{"compound": "Nb₃MoS₈", "space_group": "No. 187", "method": "PBE+D3(BJ)", "formation energy [eV per atom]": -1.1}
{"compound": "rock-salt CrN", "space_group": "Fm-3m", "method": "DFT (PBE)", "remark": "not the ground state", "density [g/cm³]": 6.116, "mean distance to the nearest neighbour [Å]": 2.077, "lattice constant a [Å]": 4.154, "mean distance from the Cr site to its 6 nearest neighbours [Å]": 2.077, "experiment": "density 6.1 g/cm³ (NaCl type, X-ray density, X-ray powder diffraction), a = 4.14 Å (cubic B1 rocksalt, paramagnetic, 300 K)"}
{"compound": "PbTiCSn", "space_group": "No. 156", "method": "PET-OMat-S (machine-learned potential)", "volume [Å³ per atom]": 21}
{"compound": "Sc₂In₃B₃N₈", "space_group": "No. 6", "method": "DFT (PBEsol)", "density [g/cm³]": 5.366, "mean distance to the nearest neighbour [Å]": 1.787, "lattice constant a [Å]": 5.745, "lattice constant b [Å]": 3.155, "lattice constant c [Å]": 9.884, "β of the conventional cell [°]": 90.59}
{"compound": "zinc-blende indium phosphide", "space_group": "No. 216", "system": "biaxially strained by -1% in the (001) plane", "method": "Vashishta (force field)", "energy relative to the unstrained cell [meV/atom]": 1.532, "mean in-plane stress, positive in tension [GPa]": -0.978}
{"compound": "HfZr₂In", "space_group": "No. 225", "method": "DFT (PBE)", "density of states within about 0.2 eV of the Fermi level [states/eV per atom]": 1.458, "mean Fermi velocity [10⁵ m/s]": 2.278}
{"compound": "Na2AuScF6", "space_group": "Fm-3m", "method": "HSEsol", "calculated smallest direct gap [eV]": 2.866}
{"compound": "MgSn2O3", "space_group": "P3m1", "method": "DFT (PBE)", "remark": "doubtful: the gap is so narrow that the bands may be inverted", "electron effective mass [electron masses]": 0.47}
{"compound": "high quartz (silica)", "system": "ε = +4.5% along [11̄00], all other strain components zero", "method": "GLLB-SC", "electron effective mass [electron masses]": 0.56, "experiment": "SiO2 (amorphous): electron mass 0.5 m_e (film, tunnelling effective mass, thermally grown thin oxide, Fowler-Nordheim tunnelling)"}
{"compound": "Nb3Sn", "space_group": "Pm-3m", "system": "at 6 GPa", "method": "DFT-LDA", "density of states within about 0.2 eV of the Fermi level [states/eV per atom]": 0.991, "mean Fermi velocity [10⁵ m/s]": 3.152}
{"compound": "Ni₂Pt₂GeSi₃", "space_group": "No. 6", "method": "DFT (r2SCAN)", "calculated band gap [eV]": 0.0}
{"compound": "ReMn₅Pt₂", "space_group": "No. 38", "system": "-2.4% strain applied along the [001] axis", "method": "revPBE", "density of states within about 0.2 eV of the Fermi level [states/eV per atom]": 0.554}